tetragonal Zn3PbTe4 in I-42m, no. 121; vdW-DF3-opt1; enthalpy of formation: -0.29 eV atom⁻¹
hexagonal NiCoMn6 in P-6m2, no. 187; PET-OMat-S (machine-learned potential); enthalpy of formation: -0.01 eV atom⁻¹
tetragonal Ca7As3O2 in I4/mmm, no. 139; LDA; enthalpy of formation: -1.84 eV atom⁻¹
Ba2SrNb3O9 in Cmmm; PBEsol; enthalpy of formation: -3.00 eV atom⁻¹
Lu4FeMg3 in P4/mmm; GAM (remark: doubtful: it relaxed to a cell whose proportions differ from the given one's by over 8%); enthalpy of formation: 0.07 eV atom⁻¹
hexagonal Al2Mn6ScGe4 in P-6m2, no. 187, ferromagnetic; PBEsol; enthalpy of formation: -0.34 eV atom⁻¹
rhombohedral InB4P5 in R3m, no. 160; PBEsol; enthalpy of formation: -0.21 eV atom⁻¹
hexagonal PtCaSe3 in P6_3/mmc, no. 194; HSE06 (remark: doubtful: it includes the strain energy of another functional's geometry); enthalpy of formation: -0.80 eV atom⁻¹
RbMgBiCl6 in P312; PBEsol+D3(BJ) (remark: doubtful: it relaxed to a cell whose proportions differ from the given one's by over 8%); enthalpy of formation: -1.72 eV atom⁻¹
tetragonal Co8Hf in I4/mmm, no. 139, ferromagnetic; TM (remark: doubtful: it includes the strain energy of another functional's geometry); enthalpy of formation: -0.05 eV atom⁻¹
monoclinic Ag3NaK2C6 in C2/m, no. 12; HSE06; enthalpy of formation: 0.36 eV atom⁻¹
rhombohedral NbSc2NaO6 in R3, no. 146; MACE-MPA-0 (machine-learned potential); enthalpy of formation: -3.10 eV atom⁻¹
orthorhombic NiBaGe2 in Cmcm, no. 63; HSE06; enthalpy of formation: -0.44 eV atom⁻¹
CsNa2CdF5 in Immm; r2SCAN; enthalpy of formation: -2.75 eV atom⁻¹
orthorhombic CuCo2Zr2 in Immm, no. 71; r2SCAN; enthalpy of formation: -0.19 eV atom⁻¹
trigonal CrVN in P-31m, no. 162; r2SCAN+rVV10; enthalpy of formation: -0.72 eV atom⁻¹
rhombohedral AuSn in R-3m, no. 166; RPA@r2SCAN (remark: doubtful: it includes the strain energy of another functional's geometry); enthalpy of formation: -0.07 eV atom⁻¹; vs expt.: AuSn (P63/mmc): formation enthalpy -30.5 kJ/mol, or -0.158 eV per atom (at 273 K, by metal solution calorimetry)
monoclinic C7H3F2Bi in P2_1/m, no. 11; rVV10; enthalpy of formation: -0.14 eV atom⁻¹
orthorhombic Ta2ZrC3 in Immm, no. 71; r2SCAN; enthalpy of formation: -0.86 eV atom⁻¹
Fr4MgP2 in R-3m; r2SCAN; enthalpy of formation: -0.39 eV atom⁻¹
hexagonal AlNiPdHf in P6_3mc, no. 186; RPA@r2SCAN; enthalpy of formation: -0.69 eV atom⁻¹
orthorhombic AuRhMg4 in Cmmm, no. 65; WC (remark: doubtful: it includes the strain energy of another functional's geometry); enthalpy of formation: -0.40 eV atom⁻¹
orthorhombic PbHgAg2S2Te2 in Aem2, no. 39; PET-OMat-S (machine-learned potential); enthalpy of formation: -0.10 eV atom⁻¹
tetragonal Tl5CoFe4 in P4/mmm, no. 123; PBEsol; enthalpy of formation: 0.65 eV atom⁻¹
SrCd2Br6 in C2/m; r2SCAN; enthalpy of formation: -1.56 eV atom⁻¹
rhombohedral AlB4P5 in R3m, no. 160; PBEsol; enthalpy of formation: -0.29 eV atom⁻¹
SrP6 in Fddd; r2SCAN; enthalpy of formation: -0.17 eV atom⁻¹
triclinic As5P3 in P1, no. 1, ordering with P1 symmetry, 58% of pairs unlike; SOGGA (remark: doubtful: it includes the strain energy of another functional's geometry); enthalpy of formation: 0.09 eV atom⁻¹
orthorhombic Zn2NiCoSc2 in Pmma, no. 51; WC (remark: doubtful: it includes the strain energy of another functional's geometry); enthalpy of formation: -0.40 eV atom⁻¹
orthorhombic SnIn3Au2Cu2 in Pmm2, no. 25; r2SCAN; enthalpy of formation: -0.09 eV atom⁻¹
orthorhombic Ag2SiTe3 in Imm2, no. 44; SCAN+rVV10; enthalpy of formation: -0.02 eV atom⁻¹
rhombohedral Sn4GeTe5 in R-3m, no. 166; r2SCAN; enthalpy of formation: -0.20 eV atom⁻¹